DFT results

According to DFT (PBEsol), rock-salt titanium(III) nitride (-2.4% biaxial strain in the (111) plane) has a mean atomic volume of 9.0 A^3/atom. Experiment gives unstrained TiN (Fm-3m) a volume of 9.51 Å³/atom (diffraction).
According to WC, YScV2O8 [I-4] (-0.75% biaxial strain in the (001) plane) has a computed direct gap Eg,dir of 2.543 eV.
At the DFT (PBEsol) level, Ti2SiGe [Amm2] shows a Poisson's ratio νH in the Hill approximation of 0.255, a longitudinal wave velocity of the polycrystalline aggregate of 6.936 km s⁻¹, a S-wave velocity of the polycrystalline material of 3.977 km s⁻¹ and a θD from the mean sound velocity of 532.8 K.
At the vdW-DF-cx level, Sc2AgSn [Fm-3m] shows a mean atomic volume of 20.7 A^3/atom.